Simulation summary

[revTPSS] rhombohedral Sr2SbI (R-3m): CBM effective mass = 0.38 mₑ
[r2SCAN meta-GGA] tetragonal GaAl4As2Bi3 (I-4m2): ρ = 5.635 g/cm3, average nearest-neighbor distance = 2.617 Å, a-axis length = 4.309 Å, cell length c = 30.29 Å, mean distance between the bismuth site and the 4 closest atoms = 2.708 Å
[DFT-LDA] orthorhombic CsLaCdTe3 (Cmcm) (remark: doubtful: it includes the strain energy of another functional's geometry): ΔEf = -1.10 eV/atom
[r2SCAN+D3(BJ)-ATM] rhombohedral Tl2Ga2Se3Te (R3m): cell volume per atom = 29.3 Å³ per atom
[HSE06 hybrid DFT] B2 PdIn, -1.6% uniaxial deformation along [110]: cell volume per atom = 17.4 Å³ per atom
[AM05] monoclinic Nb4InGa (C2/m): cell volume per atom = 17.9 Å³ per atom
[HSE06 hybrid DFT] HgBe3S2Te2 (P3m1): computed electronic band gap = 0.00 eV
[TM] rhombohedral Ge3C (R-3m): near-Fermi-level density of states (DOS, window half-width ≈ 0.2 eV) = 0.085 states/eV per atom
[AM05] Nb4VCrC2N4 (Cm): near-Fermi-level density of states (DOS, window half-width ≈ 0.4 eV) = 0.403 states/eV per atom
[r2SCAN meta-GGA] orthorhombic RbKPdBr4 (Pmmm), applied [001]–[100] shear of +1.12% (remark: without LO-TO splitting): maximum zone-center phonon frequency (no LO-TO splitting) = 245 cm-1
[PET-OMat-S (machine-learned potential)] Zr2NiSi2 (P4/mbm): cell volume per atom = 16.2 Å³ per atom
[r2SCAN+D3(BJ)-ATM] rhombohedral SrAg2Ga (R-3m): near-Fermi-level density of states (DOS, window half-width ≈ 0.2 eV) = 0.467 states/eV per atom, ⟨vF⟩ = 7.049 10⁵ m/s
[HISS] monoclinic SnSbAs2 (Cm): computed electronic band gap = 0.00 eV
[DFT-LDA] tetragonal CsSrCl3 (remark: doubtful: it includes the strain energy of another functional's geometry): ΔEf = -2.47 eV/atom
[r2SCAN meta-GGA] hexagonal CsCuS (P63/mmc) (remark: without LO-TO splitting): maximum zone-center phonon frequency (no LO-TO splitting) = 221 cm-1
[N12-SX] trigonal NiAuPb2 (P-3m1), biaxially strained by -1.2% in the (10-10) plane: computed electronic band gap = 0.00 eV
[r2SCAN0] tetragonal GeTe (I4/m): computed minimum direct band gap = 1.348 eV
[HSE06 hybrid DFT] tetragonal CaSiAs2 (I-42d): ΔEf = -0.66 eV/atom
[MS1] cubic WN2 (Fd-3m), biaxially strained by +3.6% in the (001) plane: computed minimum direct band gap = 0.572 eV
[PET-OMAD-S (machine-learned potential)] trigonal Cd4S3Te (P3m1): bulk modulus K = 53 GPa
[r2SCAN meta-GGA] AlBN2 (P-4m2), +0.75% biaxial strain in the (110) plane (remark: without LO-TO splitting): maximum zone-center phonon frequency (no LO-TO splitting) = 946 cm-1
[r2SCAN+D3(BJ)] La2SeF2Cl2 (R-3m): hole eff. mass (directional harmonic avg.) = 1.003 mₑ
[HISS+SOC] tetragonal Ti2Ir (I4/mmm): computed electronic band gap = 0.00 eV
[DD-r2SCANH] kesterite Cu2ZnGeS4 (I-4): computed electronic band gap = 1.87 eV; vs lab value: band gap = 2.07 eV (300 K, optical transmission)
[MACE-MPA-0 (machine-learned potential)] monoclinic NaICl2 (C2/c), biaxially strained by +2% in the (001) plane: strain energy per atom = 1.224 meV per atom, average in-plane stress (tensile positive) = 0.296 GPa
[SOGGA11] orthorhombic Hg2SeTe (Pmmn): ΔEf = -0.14 eV/atom
[r2SCAN meta-GGA] cubic Rb2SiH6 (Fm-3m): cell volume per atom = 14.8 Å³ per atom
[DFT-LDA] hexagonal CsRbNaP (P63mc): ΔEf = -0.31 eV/atom
[HSE06 hybrid DFT] rhombohedral KNaF2 (R-3m): computed minimum direct band gap = 5.622 eV
[HSEsol] MgScNO (P4/mmm), at 7.5 GPa: computed minimum direct band gap = 1.814 eV
[HSE06 hybrid DFT] 2H-MoTe2, applied [11-20]–[0001] shear of +2.4%: computed minimum direct band gap = 1.420 eV; vs lab value: unstrained MoTe2 (P63/mmc): smallest direct gap = 1.03 eV (room-temperature photoluminescence)
[SevenNet-l3i5 (machine-learned potential)] rock salt BaO, biaxially strained by +2.4% in the (001) plane: cell volume per atom = 22.8 Å³ per atom